DFT results

[r2SCAN+rVV10] Tl2Cu2UTe4 (C2/m, No. 12): atomic volume = 29.1 Å³/atom
[r2SCAN+rVV10] Tl2PrYSe4 (P2/m, No. 10): atomic volume = 29.7 Å³/atom
[DFT (r2SCAN)] Ta4Cr3Mn (P4/mmm): atomic volume = 14.7 Å³/atom
[r2SCAN+rVV10] RbYbFeSe3 (Cmcm, No. 63): atomic volume = 27.7 Å³/atom
[r2SCAN+rVV10] RhSe4 (P21/c, No. 14): atomic volume = 22.2 Å³/atom
[DFT (r2SCAN)] Sc7Hf2 (P-31m, No. 162): atomic volume = 24.2 Å³/atom
[DFT (r2SCAN)] NaRhP2O7 (P21, No. 4): atomic volume = 11.9 Å³/atom
[DFT (r2SCAN)] Fe4Pd15Te (P4/mmm, No. 123): atomic volume = 14.9 Å³/atom
[DFT (r2SCAN)] Ni12GaSb3 (P4/mmm): atomic volume = 12.2 Å³/atom
[DFT (r2SCAN)] LaGe2 (lanthanum digermanide) (Cmmm, No. 65): atomic volume = 24.2 Å³/atom
[DFT (r2SCAN)] half-Heusler VCoGe: atomic volume = 13.6 Å³/atom
[r2SCAN+rVV10] NaAgHg2Cl6 (C2/c, No. 15): atomic volume = 25.9 Å³/atom
[r2SCAN+rVV10] Cs2OsBr2F4 (Fmmm, No. 69): atomic volume = 23.7 Å³/atom
[DFT (r2SCAN)] LaIrF6 (P-31c, No. 163): atomic volume = 15.8 Å³/atom
[DFT (r2SCAN)] Ti2Ni (Fd-3m): atomic volume = 14.8 Å³/atom [experimental value: volume = 15.11 Å³/atom (diffraction)]
[r2SCAN+rVV10] BiClF2 (Cmcm, No. 63): atomic volume = 17.0 Å³/atom